DFT results

* SiO2 (P6222): HSE calculated direct gap Eg,dir 7.523 eV [expt.: SiO2 (P42/mnm): optical gap 8.75 eV (single crystal, 290 K, optical absorption threshold)]